{"compound": "GaIn4As5", "space_group": "Imm2", "method": "PET-OMat-S (machine-learned potential)", "incompressibility [GPa]": 50}
{"compound": "In2Ga5As7", "space_group": "R3m", "method": "GGA-PBEsol", "incompressibility [GPa]": 64}
{"compound": "K4AuI2Cl", "space_group": "P2/m", "method": "GGA-PBEsol", "incompressibility [GPa]": 13}
{"compound": "Sr2Ca2Mg2P2BiSb", "space_group": "Cm", "method": "GGA-PBEsol", "incompressibility [GPa]": 41}
{"compound": "CoPdNi2N", "space_group": "P4/mmm", "method": "r²SCAN", "remark": "not the ground state; doubtful", "incompressibility [GPa]": 216}
{"compound": "WMoSe2S2", "space_group": "P1", "method": "rVV10", "incompressibility [GPa]": 54}
{"compound": "Hf3ZrCN3", "space_group": "P3m1", "method": "GGA-PBEsol", "incompressibility [GPa]": 263}
{"compound": "Pd3Al", "space_group": "P4/mbm", "method": "SevenNet-l3i5 (machine-learned potential)", "incompressibility [GPa]": 160}
{"compound": "CdO", "space_group": "F-43m", "method": "GGA-PBEsol", "incompressibility [GPa]": 105, "expt.": "CdO (monteponite, Fm-3m): bulk modulus = 148 GPa (isothermal)"}
{"compound": "Sc2Au2ZnCu", "space_group": "I4/mmm", "method": "GGA-PBEsol", "incompressibility [GPa]": 122}
{"compound": "Hg2Zn4S5Se", "space_group": "R3m", "method": "CAM-B3LYP", "incompressibility [GPa]": 69}
{"compound": "MgLu3N", "space_group": "Pm-3m", "method": "PET-OMAD-S (machine-learned potential)", "incompressibility [GPa]": 88}
{"compound": "Y2CuGe", "space_group": "Amm2", "method": "PET-OMAD-S (machine-learned potential)", "incompressibility [GPa]": 72}
{"compound": "La2Ag2Al", "space_group": "Immm", "method": "r²SCAN", "incompressibility [GPa]": 63}
{"compound": "MgCuGa", "space_group": "I4mm", "method": "MACE-MPA-0 (machine-learned potential)", "remark": "doubtful: it relaxed to a cell whose proportions differ from the given one's by over 8%", "incompressibility [GPa]": 59}
{"compound": "RbCdAs", "space_group": "P4/nmm", "method": "SevenNet-0 (machine-learned potential)", "incompressibility [GPa]": 12}
{"compound": "Cs2PdH3Cl", "space_group": "Amm2", "method": "PET-MAD-S 1.6+D3(BJ) (machine-learned potential)", "remark": "doubtful: it relaxed to a cell whose proportions differ from the given one's by over 8%", "incompressibility [GPa]": 14}
{"compound": "LaIrGa3", "space_group": "I4mm", "method": "GGA-PBEsol", "incompressibility [GPa]": 100}
{"compound": "ScGa5N6", "space_group": "P3m1", "method": "PET-MAD-S 1.6 (machine-learned potential)", "incompressibility [GPa]": 177}
{"compound": "La2O", "space_group": "P6_3mc", "method": "MACE-MPA-0 (machine-learned potential)", "incompressibility [GPa]": 50}
{"compound": "Y3GaN", "space_group": "Pm-3m", "method": "MACE-MPA-0 (machine-learned potential)", "incompressibility [GPa]": 89}
{"compound": "LaRhGa3", "space_group": "I4mm", "method": "PET-OMAD-S (machine-learned potential)", "incompressibility [GPa]": 87}
{"compound": "KSbTe2", "space_group": "R-3m", "method": "PET-OMAD-S+D3(BJ) (machine-learned potential)", "incompressibility [GPa]": 34}
{"compound": "La2TeSeS", "space_group": "P2/m", "method": "rVV10", "incompressibility [GPa]": 29}
{"compound": "TaMoCo6", "space_group": "P4/mmm", "method": "GGA-PBEsol", "incompressibility [GPa]": 283}
{"compound": "BiAlO2S", "space_group": "P4mm", "method": "SevenNet-l3i5 (machine-learned potential)", "incompressibility [GPa]": 101}
{"compound": "K2SnGeBr6", "space_group": "R3", "method": "MACE-MPA-0+D3(BJ) (machine-learned potential)", "incompressibility [GPa]": 20}
{"compound": "K2BaMo2O8", "space_group": "R-3m", "method": "MACE-MPA-0+D3(BJ) (machine-learned potential)", "incompressibility [GPa]": 35}
{"compound": "ScZr2AgCu2Al3", "space_group": "Amm2", "method": "PET-OMAD-S (machine-learned potential)", "incompressibility [GPa]": 108}
{"compound": "ZrIn2Al", "space_group": "I4/mmm", "method": "GGA-PBEsol", "incompressibility [GPa]": 95}
{"compound": "Ti3N4", "space_group": "R-3m", "method": "GGA-PBEsol", "incompressibility [GPa]": 235, "expt.": "Ti3N4 (I-43d): bulk modulus = 290 GPa (X-ray P-V equation of state in a diamond anvil cell)"}
{"compound": "Rb3Cr3Se2S4", "space_group": "P1", "method": "GGA-PBEsol", "incompressibility [GPa]": 55}